Calculated properties

trigonal PdPtSn2 (P-3m1)
functional: DFT (PBEsol)
E_form: -0.58 eV atom⁻¹

rutile GeO2 (P42/mnm)
functional: DFT (PBEsol)
volume per atom: 9.4 A^3/atom
experiment: volume = 9.26 Å³/atom (diffraction)

CrB-type NiB, under biaxial strain of +3% in the (001) plane
functional: PET-MAD-S 1.6 (machine-learned potential)
strain energy: 18.78 meV/atom
average in-plane stress (tensile positive): 12.22 GPa

tetragonal MoW2 (I4/mmm)
functional: DFT (PBEsol)
remark: without LO-TO splitting
highest phonon wavenumber at q = 0 (without LO–TO splitting): 249 cm⁻¹

kotulskite (PdTe), ε_biax = +1.5% in the (0001) plane, all other strains zero
functional: DFT (PBE)
calculated energy gap: 0.00 eV
experiment: unstrained PdTe (NiAs type, P63/mmc): band gap = 0 eV (a metal, no gap)

tetragonal In2GaPSb2 (I-4m2)
functional: PET-OMAD-S (machine-learned potential)
E_form: -0.11 eV atom⁻¹

rhombohedral HfSiC2 (R3m), under biaxial strain of +1.2% in the (0001) plane
functional: r2SCAN meta-GGA
calculated minimum direct band gap: 1.651 eV

wurtzite AlN (P63mc), -2.25% biaxial strain in the (0001) plane, other dimensions held
functional: DFT (PBEsol)
harmonic average of the effective mass of holes over crystal directions: 0.791 m_e
strain energy: 18.28 meV/atom
average in-plane stress (tensile positive): -12.85 GPa